Simulation summary

InAs (indium(III) arsenide), (111) in-plane biaxial strain of +2.4% | r²SCAN+D3(BJ) | total energy per atom referenced to zero strain: 11.59 meV/atom | half-trace of the in-plane stress tensor (compression negative): 2.708 GPa
SC16 gallium(III) arsenide in Pa3̄, no. 205, (111) in-plane biaxial strain of +1.5% | Tersoff (force field) | total energy per atom referenced to zero strain: -16.83 meV/atom | half-trace of the in-plane stress tensor (compression negative): 2.534 GPa
TiPtSi₂ in Pmma, no. 51 | r²SCAN+rVV10 (remark: doubtful: it includes the strain energy of another functional's geometry) | E_form: -0.56 eV atom⁻¹
Cs₂CdPbBr₆ in Fm3̄m, no. 225 | PBEsol+D3 | E_form: -1.55 eV atom⁻¹
ordered Ga₀.₅Al₀.₅As in P3m1, no. 156, (0001) in-plane biaxial strain of +4.5% | PET-OMat-S (machine-learned potential) | volume: 25.4 Å^3/atom
Co₃Ni₂Si₁₀ in C2/m, no. 12, +1% [001] uniaxial strain | PET-OMat-S (machine-learned potential) | volume: 13.0 Å^3/atom
SnO (stannous oxide), two-dimensional structure | PBEsol (remark: without LO-TO splitting) | highest Γ-point phonon frequency: 523 cm-1
Au in Fm-3m | RPBE | volume: 18.5 Å^3/atom [lab value: volume = 16.96 Å³/atom (diffraction)]
Cr₉Ag₂CuO₁₆ in P4̄m2, no. 115 | r2SCAN | magnetization M: 0.89 μB per atom
YPd3N2I2 in Cc, -4.5% biaxial strain in the (001) plane | SevenNet-l3i5 (machine-learned potential) | volume: 21.8 Å^3/atom
ordered Sn₀.₂₅Si₀.₇₅ in P3m1, no. 156, fixed GeSi₃ cell | PBE | DOS within ~0.2 eV of EF: 0.114 states/eV per atom
marcasite-type FeSe2 in Pnnm, +2.4% uniaxial strain along [010], other dimensions held | LDA (remark: doubtful) | calculated direct gap Eg,dir: 0.801 eV
cubic VFeSb, fixed NbFeSb cell | PET-OMat-S (machine-learned potential) | polycrystalline longitudinal sound velocity: 4.679 km s⁻¹ | transverse sound velocity vt of the polycrystalline aggregate: 2.448 km s⁻¹ | Debye temperature from elastic constants: 313.1 K
ordered Sn₀.₅Ge₀.₅ in P6₃mc, no. 186, -1.2% [0001] uniaxial strain | PW91 | DOS within ~0.2 eV of EF: 0.043 states/eV per atom | total energy per atom referenced to zero strain: 1.389 meV/atom | axial stress under uniaxial loading (tensile positive): -1.204 GPa
ScAlO3 in R3c, -2.4% uniaxial strain along [0001] | rigid-ion Morse (force field) | volume: 9.9 Å^3/atom [lab value: unstrained ScAlO3 (Pnma): volume = 9.30 Å³/atom (diffraction)]
Fe₂SbPSe₆, two-dimensional structure, +3% equibiaxial in-plane strain | PBEsol (remark: doubtful) | work function: 4.60 eV